At the an optimally tuned hybrid with spin-orbit coupling level, monazite-type SrSeO4 (with r2SCAN cell and atomic positions) shows a calculated bandgap energy of 7.61 eV.
According to optB86b-vdW, Na3VB6O13 (P212121) has a formation energy of -2.49 eV per atom.
At the AFQMC level, alpha-BeH2 (with r2SCAN cell and atomic positions) (remark: in a supercell of 54 atoms, carried to the infinite crystal by the RPA) shows an atomic volume of 7.7 Å3/atom. As measured, BeH2 (Ibam) has a volume of 8.09 Å³/atom (diffraction).
According to r2SCAN0, Co3Al2Si3O12 garnet has a calculated smallest direct gap of 6.76 eV.
According to vdW-DF-cx, HoN (Fm-3m) (remark: 4f levels left out) has a calculated bandgap energy of 0.00 eV. When HoN (Fm-3m) is measured, the smallest direct gap is 1.48 eV (film, optical spectroscopy).
According to DFT-PBEsol, Zn3As2 (#137) has a cell parameter a of 8.274 Å and a c lattice constant of 11.631 Å. In the lab, Zn3As2 (P42/nmc) shows a = 8.33, c = 11.78 Å.
According to RPBE, CaTiSiO5 (C2/c) has a G (polycrystalline average) of 69.2 GPa, an E_iso of 172 GPa, an isotropic Poisson's ratio of 0.244, an elastic stiffness c11 of 152 GPa, an elastic stiffness c12 of 69.1 GPa and an elastic stiffness c13 of 54.9 GPa.
According to CAM-B3LYP, Ba2YInSe5 (#36) (r2SCAN+rVV10 optimized structure) has a calculated bandgap energy of 4.56 eV. Experiment gives it a band gap of 2.31 eV (powder, diffuse reflectance).
At the rev-vdW-DF2 level, CuCrO2 (#166) shows a cell parameter a of 2.938 Å and a c lattice constant of 17.343 Å. As measured, it has a = 2.968, c = 17.002 Å (mcconnellite, powder, electric kiln fired, XRD).
According to optB86b-vdW, EuGa2Se4 (#70) has a spin magnetic moment of Eu of 6.81 μB.
According to r2SCAN+D4, RbFeMo2O8 (#164) (remark: in its own antiferromagnetic order) has a net magnetic moment μ of 0.00 μ_B/atom.
At the RPBE level, CeCo3B2 (P6/mmm) shows a cell parameter a of 5.070 Å and a c lattice constant of 3.041 Å. Measurements on CeCo3B2 (P6/mmm) find a = 5.057 Å (298 K).
At the r2SCANh level, TlTiO(PO4) (Pna21) (remark: of the electrons alone, at long wavelengths) shows a n of 2.00 and a Δn of 0.0686.
According to BEEF-vdW, Ta4AlC3 MAX phase (remark: the same as without the splitting, since it is a metal in BEEF-vdW) has a highest phonon frequency as q → 0 including the nonanalytic term of 668 cm^-1.
At the BLYP level, BaTe4O9 (#15) shows a static dielectric constant κ of 20.8. Measurements on BaTe4O9 (monoclinic) find a static permittivity of 17.5 (ceramic, microwave frequency).
At the BLYP level, inverse spinel NiFe2O4 (Imma) shows an atomic volume of 10.7 Å3/atom.